MACE-MPA-0+D3(BJ) (machine-learned potential) run on rhombohedral RbLaF4 in R-3m, biaxial ε∥ = -0.8%, (0001) plane finished: mean atomic volume = 19.2 Å³ per atom [experiment: unstrained RbLaF4 (Pnma): volume = 16.84 Å³/atom (295 K, diffraction)]
PBE run on FeB-type manganese monoboride in Pnma, uniaxial [100] strain of +2% finished: mean atomic volume = 8.4 Å³ per atom [experiment: unstrained MnB (Pnma): volume = 8.59 Å³/atom (300 K, diffraction)]
PBEsol run on tetragonal MnZn2S3 in I-4m2 finished: mean atomic volume = 19.3 Å³ per atom
PBEsol run on rhombohedral Zr2Nb3C2N3 in R3m, pressure: 12 GPa finished: mean atomic volume = 10.8 Å³ per atom
PBEsol run on monoclinic Mn4Pd2AlBi in Cm (remark: not the ground state) finished: mean atomic volume = 15.1 Å³ per atom
PBE run on cubic HgSn2 in Fm-3m finished: mean atomic volume = 30.5 Å³ per atom
PBE+U run on orthorhombic Mg2CrAs2O9 in Iba2 finished: mean atomic volume = 14.7 Å³ per atom
optB86b-vdW run on orthorhombic PtNiSi2 in Pmc21 finished: mean atomic volume = 13.6 Å³ per atom
LDA run on rhombohedral La2Ag4InGa in R-3m finished: mean atomic volume = 21.1 Å³ per atom
PET-OMAD-S (machine-learned potential) run on GaAlSb2 in Pmc21 finished: mean atomic volume = 28.8 Å³ per atom
MACE-MPA-0 (machine-learned potential) run on tetragonal Nb5Ge3 finished: mean atomic volume = 16.8 Å³ per atom
PBE+D3(BJ) run on rhombohedral TaVMo2O11 in R3m finished: mean atomic volume = 14.9 Å³ per atom
PBEsol run on GePbC2 in R3m finished: mean atomic volume = 17.3 Å³ per atom
PBE run on tetragonal germania in P41212, pressure: 4 GPa finished: mean atomic volume = 13.4 Å³ per atom [experiment: GeO2 (P42/mnm) at ambient pressure: volume = 9.20 Å³/atom (diffraction)]
vdW-DF-cx run on CaCl2-type calcium bromide in Pnnm, biaxial ε∥ = +1.2%, (100) plane finished: mean atomic volume = 32.6 Å³ per atom [experiment: unstrained CaBr2 (Pnnm): volume = 32.74 Å³/atom (diffraction)]
PBE run on zinc-blende ZnS in F-43m, biaxial ε∥ = -2%, (111) plane finished: mean atomic volume = 19.6 Å³ per atom [experiment: unstrained ZnS (F-43m): volume = 19.09 Å³/atom (diffraction)]